crystal; space group; system; functional; result; experiment
ScHf3Te2; C2/m; -; r²SCAN+rVV10; enthalpy of formation -0.73 eV/atom; -
BiInS3; Pnma; -; rev-vdW-DF2; D_calc 5.77 g cm⁻³; -
MgHg(SeO3)2; P21/c; -; HSE06 hybrid DFT; calculated energy band gap 4.49 eV; -
Co4Ni; P4/mmm; -; r2SCAN meta-GGA; enthalpy of formation 0.04 eV/atom; -
copper silver sulfide; P2_1/m; -; r2SCAN meta-GGA; V/N 16.6 Å^3/atom; AgCuS (Pmc21): volume 17.63 Å³/atom (120 K, diffraction)
Ba4PbBi2; I-42d; -; r2SCAN meta-GGA; enthalpy of formation -0.98 eV/atom; -
Cs2PbPdCl6; I4/mmm; spin polarization neglected; r²SCAN+rVV10; "D_calc 4.42 g cm⁻³; E_coh 3.28 eV/atom; total DOS at the Fermi energy 0.179 per eV per atom"; -
Li3PaO4; I4/mmm; -; r2SCAN meta-GGA; enthalpy of formation -2.90 eV/atom; -
K2Co2O5; C2/m; -; r²SCAN+U; "maximum local magnetic moment 2.83 μB; saturation magnetisation μ_0M_s 0.00 T; energy advantage of parallel spin alignment over the best alternative arrangement -138 meV per magnetic atom"; -
W3Mo2F15; R-3m; -; r²SCAN+U; "maximum local magnetic moment 1.74 μB; saturation magnetisation μ_0M_s 0.00 T; energy advantage of parallel spin alignment over the best alternative arrangement -105 meV per magnetic atom"; -
Rb2LiAgTe2; P-4m2; -; DFT (PBE); "D_calc 4.48 g cm⁻³; energy above the lowest-energy combination of other phases -7 meV atom⁻¹; E_coh 2.60 eV/atom"; -
KAgMnO3; P2_1/m; -; r²SCAN+U; net magnetization 0.00 Bohr magnetons per atom; -